Formula & Space group & Case & Functional & Volume [Å³ per atom] & experimental value \\
\hline
Sn$_{2}$InNbO$_{6}$ & Amm2 & - & GGA-PBE & 15.2 & - \\
ordered PbS$_{0.5}$Te$_{0.5}$ & Pmm2 & ε$_{biax}$ = +1.5% in the (100) plane & r²SCAN & 32.6 & - \\
ordered Ge$_{0.75}$Sn$_{0.25}$ & P2$_{1}$/m & - & GFN1-xTB (tight binding) & 26.1 & - \\
B1 ScP & - & - & PET-MAD-S 1.6 (machine-learned potential) & 18.9 & volume 18.74 Å³/atom (diffraction) \\